## inverse spinel Fe3O4, uniaxial [001] strain of -1.5%
r²SCAN+rVV10 results
atomic volume: 10.7 Å³ per atom
experiment: unstrained Fe3O4 (Fd-3m): volume 10.57 Å³/atom (diffraction)

## Hg5S2SeTe2 (R3m)
PET-OMat-S (machine-learned potential) results
elastic tensor component C44: 12.73 GPa
polycrystalline Poisson's ratio ν (Hill average): 0.339
longitudinal sound velocity vl (polycrystalline): 2.814 km s⁻¹
isotropic aggregate VS: 1.389 km s⁻¹
elastic-constant Debye temperature TD: 146.8 K